PET-OMAD-S (machine-learned potential) predicts that Na3PSe3 (space group P2_13) has a longitudinal speed of sound in a polycrystal of 3.218 km/s, a transverse speed of sound in a polycrystal of 1.783 km/s and an elastic Debye temperature of 204.3 K.
DFT-r2SCAN predicts that Nb2ZrHfO8 (space group C222) has an energy of formation of -3.15 eV/atom.
SCAN predicts that NiB (space group Pnma) has a calculated band gap of 0.00 eV. In the lab, NiB (Cmcm) shows a band gap of 0 eV (metallic, no gap).
PBE+D3(BJ) gives In3GaTeSe3 (space group Cm) a volume of 29.4 Å³/atom.
DFT-PBEsol predicts that TaLaO4 (space group P2/c) (-0.5% uniaxial strain along [001]) has a hole mass (harmonic mean over directions) of 1.804 m_e, an energy relative to the unstrained cell of 0.211 meV/atom and a uniaxial stress, positive in tension of -0.918 GPa.
DFT-PBEsol gives In3P2Sb (space group I-4m2) (at 3 GPa) a change in volume of -4.685 %.
PET-OMat-S (machine-learned potential) predicts that Mo2TaN3 (space group P-3m1) (-0.75% biaxial strain in the (10-10) plane) has an energy relative to the unstrained cell of 2.371 meV/atom and a mean in-plane stress, positive in tension of -4.981 GPa.
DFT-HSE06 predicts that a 2D sheet of GaS (on the lattice of GaSe) has an ionization energy of 6.59 eV.
r²SCAN+D3(BJ)-ATM gives AlCl3 (space group C2/m) (+2.4% biaxial strain in the (001) plane) a lowest optical phonon at the zone centre (negative if imaginary) of 112.2 cm⁻¹, a mean electronic relative permittivity of 2.895 and a long-wavelength refractive index (mean over directions) of 1.702. In experiments on unstrained AlCl3 (C2/m), the refractive index is 1.56 (at 589 nm).
GFN1-xTB (tight binding) gives Ge5C3 (space group P3m1) (remark: doubtful: this method may have relaxed the cell to another structure than the given one) a lowest optical phonon at the zone centre (negative if imaginary) of -569.4 cm⁻¹.
DFT-PBE gives RhCoLi2O4 (space group C2/m) (remark: doubtful) a mean electron mass of 1.65 m_e.
EAM (force field) predicts that Co3Ag2Cu (space group P3m1) (+0.8% biaxial strain in the (0001) plane) has a volume of 13.6 Å³/atom.
DFT-PBEsol predicts that SnTiPb2O6 (space group P4/mmm) has a lattice constant a of 4.006 Å, a lattice constant c of 7.962 Å, a density of 8.800 g/cm³ and a mean distance to the nearest neighbour of 2.132 Å.
PET-MAD-S 1.6 (machine-learned potential) gives GaAl2As3 (space group Cmcm) (at 2 GPa) a volume of 21.5 Å³/atom.
RPBE gives Co (space group Fm-3m) a volume of 11.2 Å³/atom. Measurements on it find a volume of 11.17 Å³/atom (diffraction).
DFT-PBEsol gives SiGe (space group P6_3/mmc) an energy of formation of 0.27 eV/atom.
DFT-PBE gives ZnMg2O3 (space group P-3m1) (-2.4% biaxial strain in the (0001) plane, other dimensions held) a mean electronic relative permittivity of 3.646, a long-wavelength refractive index (mean over directions) of 1.909 and a birefringence (extraordinary less ordinary index) of -0.003.
revPBE gives Na7InO4 (space group C2/m) (remark: doubtful: it includes the strain energy of another functional's geometry) an energy of formation of -0.86 eV/atom.
PBE+D3(BJ) predicts that MgSn5O6 (space group P4mm) has a mean electron mass of 0.34 m_e.
DFT-r2SCAN predicts that La4Al3FeO12 (space group Im-3m) (+2.4% biaxial strain in the (001) plane, other dimensions held) has a largest spin moment on one atom of 4.103 μB, an energy relative to the unstrained cell of -39.21 meV/atom and a mean in-plane stress, positive in tension of 6.374 GPa.
DFT-r2SCAN gives cubic double perovskite WMnSr2O6 a density of 6.494 g/cm³, a mean distance to the nearest neighbour of 2.124 Å, a lattice constant a of 8.050 Å and a mean distance from the Mn site to its 6 nearest neighbours of 2.104 Å. Experimentally, it has a density of 6.59 g/cm³ (cubic, (NH4)3FeF6 type, calculated from lattice constant) and a = 8.01 Å (cubic, (NH4)3FeF6 type).
PET-OMat-S+D3(BJ) (machine-learned potential) gives ZrPCl (space group P3m1) (+1.6% biaxial strain in the (0001) plane, other dimensions held) an energy relative to the unstrained cell of 4.937 meV/atom and a mean in-plane stress, positive in tension of 1.977 GPa.
DFT (LDA) gives AgRbF3 (space group Pm-3m) (started as I4/mcm) a bulk modulus of 82 GPa.
DFT-PBEsol gives a 2D sheet of WS2 an electron affinity of 3.76 eV.
LDA (VWN) gives AlN (space group P-6m2) (remark: doubtful: it includes the strain energy of another functional's geometry) an energy relative to the zinc blende structure of 759.6 meV/atom.
SevenNet-0 (machine-learned potential) gives NbInPb2O6 (space group Amm2) (+2% biaxial strain in the (100) plane, other dimensions held) an energy relative to the unstrained cell of 4.818 meV/atom and a mean in-plane stress, positive in tension of 2.350 GPa.
DFT (LDA) gives InS (space group C2/m) a bulk modulus of 41 GPa.
DFT (LDA) predicts that CrW3NbN5 (space group P3m1) (remark: doubtful) has a largest spin moment on one atom of 0.000 μB.
DFT-r2SCAN gives YFe3 (space group R-3m) (-0.75% uniaxial strain along [0001]) a density of states within about 0.4 eV of the Fermi level of 0.849 states/eV per atom, a spin polarisation near the Fermi level of -64.19 %, a largest spin moment on one atom of 2.699 μB, an energy relative to the unstrained cell of 0.516 meV/atom and a uniaxial stress, positive in tension of -1.346 GPa. Measurements on unstrained YFe3 (R-3m) find an ordered moment of 1.77 μB (polycrystal, for Fe, 2 K, mean over Fe sites).
Stillinger-Weber (force field) predicts that Zn5Hg2S6Te (space group R3m) (+2% biaxial strain in the (0001) plane) has a volume of 23.0 Å³/atom.
DFT (LDA) predicts that YSc2GaN4 (space group C2/m) has a mean electron mass of 0.30 m_e.
PET-MAD-S 1.6 (machine-learned potential) gives Sn2Si3Ge5 (space group I-4m2) (remark: without LO-TO splitting) a top optical phonon of 382 cm-1.